{"compound": "pyrite-type RuS2", "space_group": "Pa-3, no. 205", "system": "geometry optimized with r2SCAN", "method": "B3LYP", "calculated minimum direct energy gap [eV]": 2.57, "expt.": "smallest direct gap 1.85 eV"}
{"compound": "LuNiC2", "space_group": "Amm2", "method": "PBE+D3", "cell length a [Å]": 3.420, "unit-cell parameter b [Å]": 4.467, "lattice parameter c [Å]": 5.919, "expt.": "a = 3.447, b = 4.473, c = 5.979 Å (orthorhombic CeNiC2-type, Amm2 setting, powder XRD, on the paper's own axes)"}
{"compound": "Cs2KMnF6", "space_group": "Fm-3m, no. 225", "method": "revPBE+D3", "spin moment per Mn atom [μB]": 3.19}
{"compound": "AlN", "space_group": "F-43m", "method": "GGA-PBE", "cell length a [Å]": 4.403, "expt.": "a = 4.38 Å (zincblende, metastable polytype)"}
{"compound": "Al", "space_group": "Fm-3m", "method": "r2SCAN0", "cell length a [Å]": 3.984, "expt.": "a = 4.05 Å (fcc, 298 K, X-ray diffraction)"}
{"compound": "β-tungsten oxide (W10O29)", "method": "GGA-PBE", "volume [A^3/atom]": 14, "expt.": "volume 13.67 Å³/atom (diffraction)"}
{"compound": "Mn3Ta2O8", "space_group": "I4_1/a, no. 88", "method": "r2SCAN+D4", "spin moment per Mn atom [μB]": 4.21}
{"compound": "orthorhombic LaGaO3", "space_group": "Pnma", "method": "GGA-PBE", "static dielectric constant ε0": 30, "expt.": "static permittivity 25 (orthorhombic, at 1 MHz)"}